Calculated properties

- Cd3Hg2Te5 (space group R3m, No. 160): DFT (PBEsol) (remark: without LO-TO splitting) highest zone-center phonon frequency 154 cm⁻¹
- BaSrCa2P2O (space group I4mm, No. 107), -0.5% uniaxial strain along [001]: MACE-MPA-0 (machine-learned potential) (remark: without LO-TO splitting) highest zone-center phonon frequency 376 cm⁻¹
- LaPtC2 (space group Amm2, No. 38): PET-OMat-S (machine-learned potential) (remark: without LO-TO splitting) highest zone-center phonon frequency 1324 cm⁻¹
- B20 CoSi (space group P213), +3% uniaxial strain along [111], other dimensions held: r2SCAN meta-GGA (remark: without LO-TO splitting) highest zone-center phonon frequency 425 cm⁻¹ [measured: unstrained CoSi (P213): highest zone-centre phonon 420 cm⁻¹ (single crystal, infrared reflectivity)]
- Sr2PdPtH8 (space group C2/m, No. 12): HSE06 hybrid DFT (remark: without LO-TO splitting) highest zone-center phonon frequency 2153 cm⁻¹
- Hg2Zn2S3Se (space group R3m, No. 160): Stillinger-Weber (force field) (remark: without LO-TO splitting) highest zone-center phonon frequency 428 cm⁻¹
- Li6AgAuO2 (space group P-6m2): SevenNet-0 (machine-learned potential) (remark: without LO-TO splitting) highest zone-center phonon frequency 739 cm⁻¹
- TiWSSe3 (space group P3m1, No. 156): GFN1-xTB (tight binding) (remark: doubtful: it relaxed to a cell whose proportions differ from the given one's by over 8%; without LO-TO splitting) highest zone-center phonon frequency 358 cm⁻¹